First-principles data

| Crystal | Space group | Theory | Cell volume per atom [Å3/atom] | lab value |
|---|---|---|---|---|
| Tl₂PbHgI₆ | P1 | r2SCAN+rVV10 | 43.1 | - |
| YNbO₄ (yttrium niobate) | I4₁/amd | r2SCAN | 14.6 | YNbO4 (C2/c): volume 12.22 Å³/atom (diffraction) |
| YNiPdSi₂ | I-4m2 | r2SCAN | 15.9 | - |
| Y₂Se₃ (yttrium(III) selenide) | C2/m | r2SCAN+rVV10 | 28.4 | - |
| NaCu3VS4 | P-43m | r2SCAN | 19.4 | - |
| Y2PdPt | Pmc21 | r2SCAN | 22.1 | - |
| Sc₄TiAl₅ | P4/mmm | r2SCAN | 18.6 | - |
| Sr₅Pt₂Ag₂ | Cmce | r2SCAN | 30.6 | - |
| LiP₄N₇ | C2/c | r2SCAN | 10.3 | - |
| VRhPdCu | P4mm | r2SCAN | 13.5 | - |
| Ag₆CrF₁₂ | R-3 | r2SCAN | 14.3 | - |
| SmFeSi | P4/nmm | r2SCAN | 19.0 | - |
| BaMg₂IrIn | P4/mmm | r2SCAN | 27.2 | - |
| TlBiCu2Cl6 | R-3 | r2SCAN+rVV10 | 28.0 | - |
| Mn₂ZrF₈ | I-4 | r2SCAN+U | 12.3 | - |
| WMoPt₂ | Pmm2 | r2SCAN | 15.2 | - |